[r²SCAN] Sr2MnPd3Ge4 [P-4m2]: site-resolved magnetic moment (Mn) = 3.78 μ_B
[r²SCAN] KRaEuWO₆ [F-43m, cubic]: site-resolved magnetic moment (Eu) = 5.93 μ_B
[r²SCAN] Mn₂CrGeSe₆ [R3, rhombohedral]: site-resolved magnetic moment (Cr) = 2.91 μ_B, site-resolved magnetic moment (Ge) = -0.04 μ_B
[r²SCAN] Nb₂MoCo [P4/mmm, tetragonal]: site-resolved magnetic moment (Mo) = -0.11 μ_B, site-resolved magnetic moment (Co) = 1.60 μ_B
[r2SCAN+U] Fe2ScTiO6 [R3]: site-resolved magnetic moment (Ti) = 0.04 μ_B
[r²SCAN] Fe2Co5AlB2 [P4/mbm]: site-resolved magnetic moment (Fe) = 3.19 μ_B, site-resolved magnetic moment (Al) = -0.06 μ_B, site-resolved magnetic moment (B) = -0.09 μ_B
[r²SCAN] Fe₂PdPt [Cmmm, orthorhombic]: site-resolved magnetic moment (Fe) = 3.28 μ_B, site-resolved magnetic moment (Pd) = 0.38 μ_B, site-resolved magnetic moment (Pt) = 0.42 μ_B
[r²SCAN] AgCu₂F₆ [C2/m, monoclinic]: site-resolved magnetic moment (Ag) = 0.33 μ_B, site-resolved magnetic moment (Cu) = 0.91 μ_B
[r²SCAN] Co4NiPt3 [Immm]: site-resolved magnetic moment (Ni) = 0.91 μ_B
[r²SCAN] MgZr2Zn3 [P4/mmm]: site-resolved magnetic moment (Zr) = 0.26 μ_B
[r2SCAN+rVV10] Rb₃Ce₃PaTe₈ [R-3m, rhombohedral]: site-resolved magnetic moment (Ce) = 1.04 μ_B, site-resolved magnetic moment (Pa) = 1.04 μ_B
[r²SCAN] FePd₄Au [Pmmm, orthorhombic]: site-resolved magnetic moment (Fe) = 3.51 μ_B, site-resolved magnetic moment (Au) = 0.03 μ_B
[r²SCAN] Y8RhCu2 [C2/m]: site-resolved magnetic moment (Rh) = 0.03 μ_B
[r²SCAN] BaNi3Ag2 [P6/mmm]: site-resolved magnetic moment (Ni) = 0.40 μ_B
[r2SCAN+U] Rb2MoOF5 [I4mm]: site-resolved magnetic moment (Mo) = 0.45 μ_B, site-resolved magnetic moment (O) = -0.08 μ_B
[r2SCAN+U] CuCr₃O₈ [C2/m, monoclinic]: site-resolved magnetic moment (Cu) = -0.12 μ_B
[r²SCAN] NiRhCu₃ [Cc, monoclinic]: site-resolved magnetic moment (Ni) = 0.52 μ_B, site-resolved magnetic moment (Rh) = 0.30 μ_B
[r²SCAN] CoNi₃ [Pmmm, orthorhombic]: site-resolved magnetic moment (Co) = 2.02 μ_B; vs measured: CoNi3 (alloy, Fm-3m): ordered moment 1.9 μB (for Co, neutron diffuse scattering)
[r²SCAN] Ce₄AmO₁₀ [I4/mmm, tetragonal]: site-resolved magnetic moment (Am) = 4.81 μ_B
[r2SCAN+U] CaPuF₆ [R-3m, rhombohedral]: site-resolved magnetic moment (Pu) = 3.51 μ_B
[r2SCAN+U] Cr₂ZrSbO₈ [Cmmm, orthorhombic]: site-resolved magnetic moment (Cr) = 2.21 μ_B
[r2SCAN+rVV10] K2Cr2UTe6 [C2/m]: site-resolved magnetic moment (Cr) = 3.20 μ_B, site-resolved magnetic moment (U) = 2.20 μ_B
[r²SCAN] IrPdPt₂ [P4/mmm, tetragonal]: site-resolved magnetic moment (Ir) = 0.33 μ_B, site-resolved magnetic moment (Pd) = 0.17 μ_B, site-resolved magnetic moment (Pt) = 0.16 μ_B
[r²SCAN] Sr2CaNbO6 [C2/m]: site-resolved magnetic moment (Nb) = -0.03 μ_B